Relaxed structures from a DFT study of Si on Se's site in Bi2Se3 (R-3m)

They can include metastable forms and reference structures, such as a clean host or a free molecule. Learned potentials proposed many of the starting structures, and made any amorphous part.

A periodic cell (Bi20Se29Si, charge -2), relaxed in r2SCAN+rVV10:
50
Lattice="-10.3616 3.5894 0 -4.1447 -4.7858 -9.76 -6.217 -5.9823 9.76" pbc="T T T"
Bi -12.517 -2.348 -7.966
Bi -8.288 -2.422 -7.794
Se -14.498 -3.561 -6.319
Se -10.287 -3.596 -6.278
Se -6.175 -3.593 -6.309
Se -12.423 -0.006 -6.328
Se -16.548 -4.767 -3.474
Se -12.429 -4.817 -3.49
Se -8.273 -4.813 -3.474
Se -10.371 -1.261 -3.469
Se -14.486 -1.19 -3.484
Se -6.222 -1.215 -3.496
Bi -14.543 -5.99 -1.977
Bi -10.363 -5.999 -1.932
Bi -6.19 -6.011 -1.932
Bi -12.412 -2.401 -1.95
Bi -8.306 -2.394 -1.943
Bi -4.155 -2.39 -1.92
Bi -18.757 -6.045 -1.791
Bi -10.359 1.303 -1.803
Se -16.56 -7.19 -0.005
Se -12.409 -7.162 0.005
Se -8.267 -7.162 -0.004
Se -14.508 -3.598 0
Se -10.359 -3.589 -0.003
Se -6.208 -3.578 -0.004
Se -12.45 -0.016 -0.001
Se -8.308 -0.017 -0.009
Se -4.156 0.013 0.002
Si -10.359 3.588 -0.002
Bi -10.356 -8.486 1.797
Bi -1.956 -1.141 1.786
Bi -16.559 -4.791 1.916
Bi -12.41 -4.786 1.941
Bi -8.305 -4.782 1.946
Bi -14.527 -1.17 1.927
Bi -10.351 -1.184 1.928
Bi -6.173 -1.192 1.972
Se -14.494 -5.964 3.492
Se -6.231 -5.988 3.479
Se -10.345 -5.917 3.466
Se -12.443 -2.365 3.468
Se -8.287 -2.362 3.486
Se -4.17 -2.412 3.47
Se -8.292 -7.175 6.326
Se -14.539 -3.588 6.306
Se -10.43 -3.582 6.273
Se -6.218 -3.619 6.316
Bi -12.424 -4.761 7.791
Bi -8.195 -4.835 7.965

A periodic cell (Bi20Se29Si), relaxed in r2SCAN+rVV10:
50
Lattice="-10.3616 3.5894 0 -4.1447 -4.7858 -9.76 -6.217 -5.9823 9.76" pbc="T T T"
Bi -8.224 -2.38 -7.867
Bi -12.466 -2.441 -7.799
Se -10.375 -3.544 -6.344
Se -12.499 -0.044 -6.32
Se -6.214 -3.527 -6.194
Se -14.307 -3.742 -6.093
Se -12.435 -4.802 -3.456
Se -8.278 -4.748 -3.499
Se -14.516 -1.181 -3.452
Se -10.411 -1.239 -3.478
Se -6.19 -1.171 -3.493
Se -16.674 -4.779 -3.431
Bi -10.336 -5.923 -1.951
Bi -8.319 -2.331 -1.968
Bi -14.538 -5.978 -1.913
Bi -18.706 -5.933 -1.936
Bi -6.232 -5.934 -1.878
Bi -12.41 -2.379 -1.912
Bi -4.12 -2.365 -1.941
Bi -10.479 1.313 -1.732
Se -12.45 -7.148 -0.079
Se -16.598 -7.194 0.007
Se -8.308 -7.199 0.004
Se -14.562 -3.593 0.018
Se -10.338 -3.594 -0.007
Se -6.197 -3.555 -0.027
Se -8.326 0 0.003
Se -3.377 -0.005 0.022
Si -0.814 0.008 -0.014
Se -12.43 -0.028 0.091
Bi -10.454 -8.539 1.789
Bi -8.294 -4.852 1.938
Bi -16.593 -4.832 1.919
Bi -12.408 -4.79 1.924
Bi -14.558 -1.237 1.942
Bi -10.352 -1.231 1.909
Bi -6.167 -1.241 1.914
Bi -1.916 -1.31 2.294
Se -8.171 -2.371 3.433
Se -14.493 -6.005 3.476
Se -6.239 -6.048 3.506
Se -10.346 -5.915 3.462
Se -12.466 -2.383 3.464
Se -4.274 -2.473 3.55
Se -6.042 -3.493 6.125
Se -10.554 -3.442 6.149
Se -8.276 -7.231 6.199
Se -14.504 -3.637 6.359
Bi -8.175 -4.671 7.473
Bi -12.424 -4.726 7.78

A periodic cell (Bi20Se29Si, atomic moments summing to 1 μB), relaxed in r2SCAN+rVV10:
50
Lattice="-10.3616 3.5894 0 -4.1447 -4.7858 -9.76 -6.217 -5.9823 9.76" pbc="T T T"
Si -14.504 -1.198 -9.742
Bi -8.293 -2.386 -7.823
Bi -12.498 -2.347 -7.841
Se -14.504 -3.58 -6.258
Se -10.37 -3.573 -6.296
Se -6.211 -3.576 -6.26
Se -12.427 0.006 -6.257
Se -8.305 -4.801 -3.459
Se -14.517 -1.211 -3.457
Se -6.223 -1.212 -3.461
Se -16.57 -4.817 -3.438
Se -12.453 -4.8 -3.444
Se -10.38 -1.232 -3.444
Bi -18.719 -6.021 -1.891
Bi -14.512 -5.993 -1.892
Bi -10.368 -5.98 -1.899
Bi -6.223 -5.994 -1.907
Bi -12.434 -2.383 -1.908
Bi -8.306 -2.387 -1.917
Bi -4.154 -2.399 -1.902
Bi -10.364 1.283 -1.888
Se -16.589 -7.187 0.025
Se -12.424 -7.194 0.022
Se -8.294 -7.189 0.01
Se -14.521 -3.59 0.025
Se -10.361 -3.59 0.015
Se -6.202 -3.591 0.004
Se -12.428 0.013 0.021
Se -8.3 0.017 0.009
Se -4.129 0.007 0.008
Bi -10.357 -8.459 1.919
Bi -16.567 -4.78 1.932
Bi -12.418 -4.792 1.946
Bi -8.29 -4.793 1.938
Bi -14.497 -1.182 1.94
Bi -10.354 -1.197 1.93
Bi -6.209 -1.187 1.925
Bi -1.997 -1.155 1.918
Se -14.498 -5.965 3.493
Se -6.204 -5.968 3.487
Se -10.343 -5.945 3.473
Se -12.418 -2.376 3.491
Se -8.271 -2.379 3.476
Se -4.154 -2.364 3.472
Se -8.298 -7.185 6.285
Se -14.507 -3.602 6.293
Se -10.349 -3.609 6.328
Se -6.216 -3.599 6.286
Bi -12.427 -4.792 7.857
Bi -8.22 -4.834 7.87

A periodic cell (Bi20Se29Si, charge +2), relaxed in r2SCAN+rVV10:
50
Lattice="-10.3616 3.5894 0 -4.1447 -4.7858 -9.76 -6.217 -5.9823 9.76" pbc="T T T"
Bi -12.439 -2.439 -7.774
Bi -8.307 -2.352 -7.726
Se -14.486 -3.619 -6.206
Se -6.209 -3.59 -6.196
Se -10.45 -3.532 -6.234
Se -12.428 -0.065 -6.245
Se -2.051 -1.684 -3.57
Se -16.597 -4.828 -3.372
Se -12.409 -4.799 -3.433
Se -8.258 -4.738 -3.428
Se -14.519 -1.279 -3.407
Se -10.295 -1.171 -3.353
Se -6.175 -1.221 -3.419
Bi -18.629 -5.967 -1.905
Bi -14.481 -6.004 -1.854
Bi -10.287 -5.948 -1.924
Bi -4.129 -2.474 -1.898
Bi -10.354 1.132 -1.869
Bi -6.224 -5.978 -1.833
Bi -12.432 -2.44 -1.828
Bi -8.219 -2.388 -1.815
Se -12.425 -7.444 -0.096
Se -3.894 0.11 -0.097
Se -16.538 -7.187 0.063
Se -8.278 -7.203 0.073
Se -14.486 -3.583 0.079
Se -10.342 -3.618 0.063
Se -6.18 -3.597 0.097
Se -8.244 -0.052 0.094
Se -12.406 -0.041 0.099
Bi -8.239 -4.843 1.929
Bi -10.328 -1.209 1.946
Bi -1.961 -1.144 1.943
Bi -10.36 -8.453 2.003
Bi -16.576 -4.809 1.982
Bi -12.405 -4.785 2.013
Bi -14.458 -1.206 1.973
Bi -6.188 -1.25 2.016
Se -10.318 -6.063 3.506
Se -6.194 -5.999 3.53
Se -12.419 -2.452 3.508
Se -8.194 -2.401 3.522
Se -3.968 -2.31 3.481
Se -14.477 -5.981 3.555
Se -5.774 -3.375 6.121
Se -10.651 -3.416 6.215
Bi -8.202 -4.834 6.34
Se -14.532 -3.614 6.332
Bi -12.441 -4.769 7.867
Si -7.98 -4.957 9.099

A periodic cell (Bi20Se29Si, charge +4), relaxed in r2SCAN+rVV10:
50
Lattice="-10.3616 3.5894 0 -4.1447 -4.7858 -9.76 -6.217 -5.9823 9.76" pbc="T T T"
Bi -8.256 -2.46 -7.841
Bi -12.432 -2.412 -7.823
Se -10.437 -3.552 -6.344
Se -14.494 -3.601 -6.246
Se -6.307 -3.648 -6.119
Se -12.338 -0.08 -6.137
Se -12.466 -4.665 -3.587
Se -8.25 -4.691 -3.575
Se -16.48 -4.889 -3.533
Se -14.58 -1.273 -3.48
Se -6.209 -1.263 -3.488
Se -10.363 -1.118 -3.429
Bi -18.339 -6.27 -2.075
Bi -10.354 -5.625 -2.063
Bi -14.376 -6.014 -1.977
Bi -6.261 -6.018 -1.976
Bi -10.389 1.171 -1.975
Bi -4.213 -2.505 -1.908
Bi -12.493 -2.358 -1.871
Bi -8.255 -2.361 -1.899
Si -10.345 -8.65 -0.637
Se -12.262 -7.277 -0.062
Se -8.473 -7.255 -0.06
Se -16.493 -7.222 -0.033
Se -6.264 -3.671 0.006
Se -14.52 -3.638 -0.025
Se -10.377 -3.564 0.005
Se -4.154 -0.068 -0.024
Se -12.4 0.003 0.032
Se -8.287 -0.006 0.02
Bi -12.413 -4.793 1.942
Bi -14.504 -1.272 1.911
Bi -6.273 -1.283 1.901
Bi -16.565 -4.835 1.952
Bi -8.306 -4.814 1.988
Bi -2.098 -1.26 2.019
Bi -10.364 -1.206 1.958
Bi -10.351 -8.447 2.39
Se -14.513 -6.022 3.435
Se -6.208 -5.998 3.492
Se -12.431 -2.438 3.482
Se -8.245 -2.442 3.527
Se -4.099 -2.405 3.492
Se -10.379 -5.969 3.606
Se -8.378 -7.371 6.183
Se -14.458 -3.758 6.152
Se -10.393 -3.673 6.228
Se -6.195 -3.592 6.682
Bi -8.572 -5.068 7.699
Bi -12.46 -4.901 7.843

A periodic cell (Bi20Se29Si, charge -1, atomic moments summing to 0.5 μB), relaxed in r2SCAN+rVV10:
50
Lattice="-10.3616 3.5894 0 -4.1447 -4.7858 -9.76 -6.217 -5.9823 9.76" pbc="T T T"
Bi -12.524 -2.351 -7.929
Bi -8.303 -2.41 -7.81
Se -14.518 -3.578 -6.295
Se -10.296 -3.601 -6.278
Se -6.192 -3.592 -6.293
Se -12.433 0.006 -6.308
Se -12.45 -4.813 -3.477
Se -8.28 -4.802 -3.464
Se -14.51 -1.211 -3.472
Se -10.379 -1.248 -3.462
Se -6.218 -1.214 -3.49
Se -16.596 -4.804 -3.441
Bi -18.73 -6.037 -1.862
Bi -14.532 -6.011 -1.948
Bi -10.369 -5.988 -1.92
Bi -6.215 -5.99 -1.903
Bi -12.426 -2.397 -1.932
Bi -8.301 -2.387 -1.937
Bi -4.146 -2.393 -1.928
Bi -10.342 1.289 -1.852
Se -16.578 -7.195 0.006
Se -12.419 -7.176 -0.007
Se -8.287 -7.177 0
Se -14.508 -3.596 0.009
Se -10.358 -3.59 -0.002
Se -6.208 -3.584 -0.013
Se -12.429 -0.003 -0.003
Se -8.297 -0.004 0.003
Se -4.138 0.015 -0.009
Bi -10.374 -8.471 1.848
Bi -16.57 -4.787 1.925
Bi -12.414 -4.793 1.933
Bi -8.29 -4.784 1.929
Bi -14.5 -1.191 1.899
Bi -10.347 -1.193 1.916
Bi -6.183 -1.169 1.944
Bi -1.985 -1.145 1.858
Se -4.119 -2.376 3.438
Se -14.498 -5.966 3.486
Se -6.206 -5.969 3.468
Se -10.337 -5.931 3.458
Se -12.436 -2.378 3.459
Se -8.266 -2.367 3.473
Se -8.283 -7.186 6.304
Se -14.524 -3.589 6.289
Se -10.421 -3.579 6.273
Se -6.197 -3.603 6.292
Bi -12.412 -4.771 7.806
Bi -8.191 -4.83 7.926
Si -16.575 -2.394 9.758

A periodic cell (Bi20Se29Si, charge +1, atomic moments summing to 0.5 μB), relaxed in r2SCAN+rVV10:
50
Lattice="-10.3616 3.5894 0 -4.1447 -4.7858 -9.76 -6.217 -5.9823 9.76" pbc="T T T"
Bi -8.248 -2.366 -7.874
Bi -12.452 -2.438 -7.78
Se -10.402 -3.539 -6.322
Se -12.477 -0.048 -6.285
Se -6.235 -3.516 -6.152
Se -14.346 -3.727 -6.095
Se -8.3 -4.743 -3.488
Se -14.523 -1.195 -3.453
Se -6.201 -1.169 -3.488
Se -16.644 -4.788 -3.444
Se -12.434 -4.77 -3.444
Se -10.401 -1.164 -3.43
Bi -18.664 -5.936 -1.981
Bi -4.144 -2.388 -1.954
Bi -14.502 -5.978 -1.891
Bi -10.349 -5.928 -1.947
Bi -6.253 -5.937 -1.881
Bi -12.425 -2.36 -1.88
Bi -8.304 -2.33 -1.932
Bi -10.469 1.321 -1.829
Se -12.448 -7.193 -0.072
Se -16.597 -7.192 0.011
Se -8.316 -7.217 0.003
Se -14.558 -3.589 0.019
Se -10.343 -3.597 -0.009
Se -6.186 -3.552 -0.024
Se -8.305 0.007 0.005
Se -3.482 0.007 0.003
Si -1.006 0.045 -0.02
Se -12.418 0.015 0.082
Bi -10.444 -8.535 1.894
Bi -8.283 -4.853 1.911
Bi -16.595 -4.824 1.919
Bi -12.415 -4.815 1.903
Bi -6.2 -1.252 1.942
Bi -14.519 -1.241 1.943
Bi -10.361 -1.225 1.9
Bi -1.964 -1.281 2.345
Se -10.34 -5.967 3.44
Se -8.206 -2.39 3.442
Se -14.491 -6.003 3.47
Se -6.218 -6.027 3.487
Se -12.445 -2.408 3.458
Se -4.256 -2.471 3.588
Se -8.282 -7.268 6.139
Se -6.053 -3.497 6.097
Se -10.544 -3.445 6.14
Se -14.484 -3.642 6.319
Bi -8.218 -4.714 7.353
Bi -12.43 -4.735 7.794

A periodic cell (Bi20Se29Si, charge +3, atomic moments summing to 0.5 μB), relaxed in r2SCAN+rVV10 with forces of up to 0.11 eV/Å left:
50
Lattice="-10.3616 3.5894 0 -4.1447 -4.7858 -9.76 -6.217 -5.9823 9.76" pbc="T T T"
Bi -12.437 -2.434 -7.762
Bi -8.302 -2.352 -7.692
Se -14.482 -3.648 -6.174
Se -6.199 -3.584 -6.152
Se -10.47 -3.521 -6.215
Se -12.394 -0.073 -6.197
Se -2.029 -1.68 -3.563
Se -12.416 -4.797 -3.437
Se -8.263 -4.735 -3.429
Se -14.521 -1.281 -3.411
Se -6.182 -1.217 -3.427
Se -16.596 -4.854 -3.348
Se -10.292 -1.143 -3.331
Bi -18.625 -5.989 -1.887
Bi -14.464 -6.006 -1.863
Bi -10.286 -5.947 -1.944
Bi -4.139 -2.472 -1.917
Bi -6.229 -5.975 -1.829
Bi -12.435 -2.428 -1.831
Bi -8.226 -2.385 -1.816
Bi -10.339 1.149 -1.838
Se -12.418 -7.453 -0.076
Se -3.924 0.102 -0.1
Se -16.538 -7.197 0.073
Se -8.28 -7.203 0.08
Se -14.482 -3.588 0.087
Se -10.345 -3.63 0.052
Se -6.17 -3.595 0.101
Se -12.411 -0.037 0.111
Se -8.225 -0.047 0.097
Bi -8.23 -4.836 1.887
Bi -10.344 -1.218 1.936
Bi -16.577 -4.819 1.975
Bi -12.433 -4.772 2.003
Bi -14.461 -1.208 1.971
Bi -6.212 -1.237 2.027
Bi -1.936 -1.176 2.021
Bi -10.309 -8.439 2.104
Se -10.316 -6.073 3.514
Se -6.204 -6 3.522
Se -12.415 -2.463 3.508
Se -8.204 -2.399 3.524
Se -3.95 -2.29 3.501
Se -14.479 -5.977 3.561
Bi -8.165 -4.848 6.137
Se -5.737 -3.386 6.087
Se -10.619 -3.432 6.2
Se -14.52 -3.621 6.335
Bi -12.434 -4.778 7.86
Si -8.169 -4.876 8.935

A periodic cell (Bi20Se29Si, charge -2), relaxed in r2SCAN+rVV10:
50
Lattice="-10.3616 3.5894 0 -4.1447 -4.7858 -9.76 -6.217 -5.9823 9.76" pbc="T T T"
Se -4.151 -4.793 -9.734
Bi -12.421 -2.386 -7.771
Bi -8.267 -2.44 -7.812
Se -10.376 -3.588 -6.254
Se -14.513 -3.57 -6.228
Se -6.242 -3.597 -6.239
Se -12.397 0.015 -6.231
Si -14.523 -1.219 -3.837
Se -16.566 -4.837 -3.48
Se -12.452 -4.838 -3.477
Se -8.332 -4.764 -3.5
Se -10.351 -1.177 -3.508
Se -6.27 -1.207 -3.506
Bi -4.161 -2.56 -2.157
Bi -6.072 -5.886 -2.145
Bi -12.602 -2.299 -2.141
Bi -18.631 -5.961 -1.871
Bi -14.503 -5.977 -1.894
Bi -10.341 -5.95 -1.882
Bi -8.325 -2.393 -1.915
Bi -10.384 1.192 -1.914
Se -16.606 -7.19 0.016
Se -12.43 -7.198 0.034
Se -14.487 -3.599 0.022
Se -6.218 -3.57 0.017
Se -12.41 0.017 0.02
Se -8.288 0.009 0.02
Se -8.348 -7.22 0.069
Se -10.306 -3.6 0.051
Se -4.131 0.039 0.062
Bi -16.551 -4.757 1.931
Bi -12.437 -4.773 1.899
Bi -8.301 -4.762 1.874
Bi -14.512 -1.205 1.897
Bi -10.377 -1.187 1.92
Bi -6.206 -1.222 1.903
Bi -2.081 -1.2 1.932
Bi -10.313 -8.343 1.955
Se -10.348 -5.962 3.498
Se -6.168 -5.966 3.481
Se -14.481 -5.932 3.475
Se -12.432 -2.381 3.475
Se -8.276 -2.388 3.475
Se -4.15 -2.402 3.489
Se -8.253 -7.178 6.253
Se -14.485 -3.591 6.33
Se -10.359 -3.604 6.314
Se -6.225 -3.588 6.332
Bi -12.424 -4.817 7.865
Bi -8.29 -4.81 7.876

A periodic cell (Bi20Se29Si), relaxed in r2SCAN+rVV10:
50
Lattice="-10.3616 3.5894 0 -4.1447 -4.7858 -9.76 -6.217 -5.9823 9.76" pbc="T T T"
Se -14.497 -1.199 -9.747
Bi -8.365 -2.388 -7.845
Bi -12.526 -2.464 -7.658
Se -14.575 -3.689 -6.257
Se -10.386 -3.61 -6.255
Se -6.325 -3.56 -6.278
Se -13.02 -0.315 -5.703
Si -14.273 -1.07 -3.821
Se -8.311 -4.759 -3.55
Se -16.584 -4.857 -3.519
Se -12.426 -4.834 -3.489
Se -10.279 -1.208 -3.509
Se -6.25 -1.177 -3.508
Bi -6.095 -5.884 -2.384
Bi -12.419 -2.311 -2.181
Bi -4.094 -2.393 -2.143
Bi -18.667 -5.957 -1.864
Bi -14.522 -5.999 -1.911
Bi -10.34 -5.985 -1.881
Bi -8.241 -2.389 -1.871
Bi -10.351 1.234 -1.894
Se -16.618 -7.17 0.011
Se -8.243 -7.172 -0.025
Se -10.296 -3.629 0.021
Se -6.168 -3.608 -0.037
Se -12.425 0.019 -0.008
Se -8.283 0.045 0.039
Se -12.374 -7.185 0.073
Se -14.56 -3.641 0.1
Se -4.145 0.042 0.054
Bi -8.263 -4.785 1.846
Bi -16.445 -4.657 1.827
Bi -10.375 -1.265 1.905
Bi -14.466 -1.153 1.922
Bi -6.217 -1.239 1.871
Bi -2.12 -1.213 1.875
Bi -12.381 -4.793 1.956
Bi -10.43 -8.392 2.058
Se -10.318 -5.977 3.515
Se -14.491 -5.923 3.46
Se -6.138 -5.948 3.453
Se -12.414 -2.383 3.495
Se -8.272 -2.408 3.455
Se -4.142 -2.371 3.487
Se -8.208 -7.102 6.248
Se -14.498 -3.59 6.312
Se -10.359 -3.585 6.301
Se -6.227 -3.592 6.308
Bi -12.436 -4.766 7.86
Bi -8.276 -4.769 7.875

A periodic cell (Bi20Se29Si, charge +2), relaxed in r2SCAN+rVV10 with forces of up to 0.10 eV/Å left:
50
Lattice="-10.3616 3.5894 0 -4.1447 -4.7858 -9.76 -6.217 -5.9823 9.76" pbc="T T T"
Bi -12.41 -2.444 -7.928
Bi -8.376 -2.38 -7.901
Se -10.386 -3.583 -6.293
Se -6.036 -3.663 -6.194
Se -14.514 -3.453 -6.214
Se -12.585 -0.065 -6.172
Si -14.502 -1.205 -5.118
Se -6.203 -1.251 -3.478
Se -12.408 -4.753 -3.435
Se -8.245 -4.804 -3.442
Se -16.545 -4.728 -3.443
Se -10.403 -1.237 -3.435
Bi -18.665 -5.951 -1.968
Bi -14.5 -5.97 -1.968
Bi -10.329 -5.998 -1.917
Bi -6.107 -5.861 -1.9
Bi -4.196 -2.591 -1.935
Bi -8.259 -2.397 -1.933
Bi -10.383 1.221 -1.942
Bi -12.377 -2.403 -1.826
Se -10.345 -10.75 -0.018
Se -12.432 -7.198 0.024
Se -8.222 -7.144 -0.01
Se -6.235 -3.591 0.048
Se -10.457 -3.528 -0.004
Se -12.44 0.005 0.043
Se -8.291 0.013 0.024
Se -4.142 -0.002 0.008
Se -16.53 -7.188 0.092
Se -14.563 -3.616 0.103
Bi -10.324 -8.288 1.794
Bi -2.124 -1.213 1.814
Bi -16.486 -4.726 1.933
Bi -10.358 -1.245 1.925
Bi -12.459 -4.817 2.015
Bi -8.255 -4.782 2.017
Bi -14.484 -1.171 2.004
Bi -6.225 -1.195 1.956
Se -14.531 -5.968 3.529
Se -10.347 -6.003 3.502
Se -6.215 -5.944 3.549
Se -12.402 -2.38 3.522
Se -8.3 -2.372 3.519
Se -4.118 -2.339 3.499
Se -8.364 -7.252 6.313
Se -14.51 -3.59 6.271
Se -10.375 -3.592 6.272
Se -6.214 -3.59 6.282
Bi -12.448 -4.816 7.787
Bi -8.328 -4.821 7.836

A periodic cell (Bi20Se29Si, charge +4), relaxed in r2SCAN+rVV10:
50
Lattice="-10.3616 3.5894 0 -4.1447 -4.7858 -9.76 -6.217 -5.9823 9.76" pbc="T T T"
Bi -12.478 -2.406 -7.815
Bi -8.428 -2.355 -7.834
Se -6.137 -3.6 -6.364
Se -10.328 -3.564 -6.277
Se -14.482 -3.618 -6.219
Se -12.399 -0.03 -6.216
Si -5.931 -3.697 -4.021
Se -16.577 -4.774 -3.473
Se -12.383 -4.817 -3.493
Se -8.038 -4.66 -3.549
Se -6.188 -1.357 -3.523
Se -10.298 -1.236 -3.428
Bi -18.699 -6.005 -2.003
Bi -14.498 -5.981 -1.981
Bi -10.479 -6.147 -1.89
Bi -12.28 -2.502 -1.895
Bi -10.323 1.204 -1.92
Bi -6.206 -6.093 -1.774
Bi -4.065 -2.377 -1.804
Bi -8.287 -2.325 -1.763
Se -12.321 -7.198 -0.104
Se -8.181 -7.122 -0.059
Se -10.45 -3.569 -0.118
Se -4.108 -0.121 -0.094
Se -20.685 -7.154 0.017
Se -16.531 -7.245 -0.008
Se -14.486 -3.65 0.021
Se -12.4 -0.033 0.049
Se -8.247 -0.008 0.023
Se -6.199 -3.614 0.058
Bi -2.015 -1.398 1.883
Bi -10.196 -8.37 1.965
Bi -16.537 -4.758 1.993
Bi -12.398 -4.83 1.988
Bi -8.189 -4.784 2.046
Bi -14.451 -1.239 1.97
Bi -10.304 -1.232 2.028
Bi -6.174 -1.246 1.962
Se -14.502 -6.023 3.5
Se -10.309 -5.986 3.516
Se -12.393 -2.445 3.522
Se -4.082 -2.433 3.499
Se -6.195 -5.998 3.564
Se -8.224 -2.39 3.558
Se -6.219 -3.647 6.216
Se -8.287 -7.263 6.281
Se -14.476 -3.612 6.274
Se -10.371 -3.622 6.269
Bi -8.295 -4.848 7.776
Bi -12.407 -4.668 7.918

A periodic cell (Bi20Se29Si, charge -1, atomic moments summing to 0.6 μB), relaxed in r2SCAN+rVV10:
50
Lattice="-10.3616 3.5894 0 -4.1447 -4.7858 -9.76 -6.217 -5.9823 9.76" pbc="T T T"
Se -14.503 -1.206 -9.736
Bi -12.429 -2.393 -7.772
Bi -8.269 -2.438 -7.795
Se -10.364 -3.594 -6.256
Se -14.509 -3.558 -6.221
Se -6.193 -3.61 -6.223
Se -12.445 -0.017 -6.204
Si -14.502 -1.212 -3.733
Se -16.586 -4.844 -3.492
Se -12.433 -4.85 -3.486
Se -8.343 -4.776 -3.516
Se -10.332 -1.187 -3.52
Se -6.266 -1.188 -3.522
Bi -6.151 -5.919 -2.183
Bi -4.15 -2.475 -2.17
Bi -12.504 -2.337 -2.168
Bi -18.643 -5.976 -1.871
Bi -14.511 -5.972 -1.88
Bi -10.348 -5.977 -1.875
Bi -8.3 -2.393 -1.902
Bi -10.379 1.203 -1.902
Se -16.574 -7.197 0.036
Se -12.429 -7.179 0.036
Se -14.527 -3.603 0.022
Se -10.328 -3.582 0.036
Se -6.217 -3.583 -0.012
Se -12.423 0.007 0.004
Se -8.298 0 0.008
Se -8.311 -7.205 0.055
Se -4.134 0.038 0.062
Bi -16.551 -4.75 1.944
Bi -12.445 -4.768 1.908
Bi -8.294 -4.76 1.875
Bi -14.512 -1.2 1.895
Bi -10.384 -1.194 1.927
Bi -6.209 -1.227 1.9
Bi -2.079 -1.206 1.927
Bi -10.32 -8.35 1.965
Se -10.352 -5.956 3.487
Se -6.187 -5.957 3.48
Se -14.49 -5.942 3.483
Se -12.442 -2.37 3.482
Se -8.284 -2.385 3.475
Se -4.15 -2.396 3.484
Se -8.249 -7.151 6.24
Se -14.492 -3.594 6.322
Se -10.359 -3.595 6.311
Se -6.216 -3.596 6.328
Bi -12.424 -4.799 7.863
Bi -8.296 -4.797 7.872

A periodic cell (Bi20Se29Si, charge +1, atomic moments summing to 0.6 μB), relaxed in r2SCAN+rVV10:
50
Lattice="-10.3616 3.5894 0 -4.1447 -4.7858 -9.76 -6.217 -5.9823 9.76" pbc="T T T"
Se -14.479 -1.198 -9.741
Bi -8.345 -2.414 -7.866
Bi -12.482 -2.465 -7.734
Se -10.354 -3.616 -6.26
Se -14.547 -3.612 -6.245
Se -6.241 -3.579 -6.231
Se -12.758 -0.176 -5.866
Si -14.152 -0.992 -4.135
Se -16.591 -4.836 -3.463
Se -12.45 -4.848 -3.539
Se -8.303 -4.79 -3.468
Se -10.284 -1.218 -3.515
Se -6.265 -1.161 -3.532
Bi -4.128 -2.414 -2.26
Bi -12.47 -2.344 -2.305
Bi -18.688 -6.025 -1.941
Bi -14.545 -6.024 -1.888
Bi -10.407 -5.961 -1.921
Bi -6.334 -6.039 -1.927
Bi -8.259 -2.406 -1.868
Bi -10.372 1.217 -1.881
Se -8.154 -7.105 -0.134
Se -16.581 -7.181 0.032
Se -10.347 -3.579 -0.004
Se -6.17 -3.597 -0.036
Se -12.426 0.015 -0.001
Se -4.137 0.021 0.022
Se -8.281 0.054 0.032
Se -12.381 -7.174 0.074
Se -14.586 -3.646 0.119
Bi -16.414 -4.684 1.913
Bi -8.254 -4.722 1.864
Bi -10.389 -1.224 1.894
Bi -6.203 -1.22 1.909
Bi -2.1 -1.248 1.856
Bi -14.458 -1.147 1.94
Bi -12.364 -4.782 1.972
Bi -10.448 -8.409 2.076
Se -10.313 -5.968 3.501
Se -14.474 -5.939 3.474
Se -6.158 -5.929 3.463
Se -12.406 -2.363 3.506
Se -8.272 -2.388 3.464
Se -4.127 -2.36 3.499
Se -8.222 -7.089 6.244
Se -14.51 -3.619 6.286
Se -10.352 -3.588 6.298
Se -6.227 -3.589 6.297
Bi -12.426 -4.779 7.854
Bi -8.29 -4.767 7.88

A periodic cell (Bi20Se29Si, charge +3, atomic moments summing to 0.7 μB), relaxed in r2SCAN+rVV10 with forces of up to 0.10 eV/Å left:
50
Lattice="-10.3616 3.5894 0 -4.1447 -4.7858 -9.76 -6.217 -5.9823 9.76" pbc="T T T"
Bi -12.469 -2.401 -7.808
Bi -8.41 -2.372 -7.826
Se -6.144 -3.593 -6.407
Se -10.323 -3.586 -6.268
Se -14.482 -3.601 -6.215
Se -12.41 -0.025 -6.231
Si -5.967 -3.686 -4.061
Se -16.547 -4.787 -3.478
Se -12.397 -4.822 -3.482
Se -8.039 -4.692 -3.499
Se -6.197 -1.345 -3.481
Se -10.339 -1.253 -3.422
Bi -18.673 -5.971 -1.983
Bi -14.499 -6.003 -1.976
Bi -10.448 -6.095 -1.885
Bi -12.413 -2.474 -1.917
Bi -10.335 1.194 -1.932
Bi -6.035 -6.052 -1.834
Bi -4.076 -2.395 -1.791
Bi -8.336 -2.346 -1.747
Se -12.306 -7.188 -0.089
Se -10.452 -3.568 -0.078
Se -4.108 -0.116 -0.093
Se -20.681 -7.183 0.009
Se -16.542 -7.245 -0.012
Se -8.176 -7.15 -0.017
Se -14.465 -3.673 0.042
Se -6.171 -3.625 0.049
Se -12.398 -0.037 0.044
Se -8.249 -0.013 0.029
Bi -10.15 -8.327 1.842
Bi -2.017 -1.373 1.89
Bi -16.544 -4.772 2.002
Bi -12.388 -4.836 2.01
Bi -8.231 -4.779 2.004
Bi -14.462 -1.244 1.983
Bi -10.316 -1.231 2.028
Bi -6.174 -1.249 1.959
Se -14.491 -6.039 3.518
Se -10.294 -6.005 3.51
Se -6.205 -5.997 3.546
Se -12.386 -2.444 3.539
Se -4.086 -2.434 3.505
Se -8.226 -2.39 3.55
Se -6.209 -3.623 6.234
Se -8.289 -7.256 6.288
Se -14.49 -3.594 6.272
Se -10.368 -3.635 6.268
Bi -8.283 -4.841 7.782
Bi -12.438 -4.677 7.897
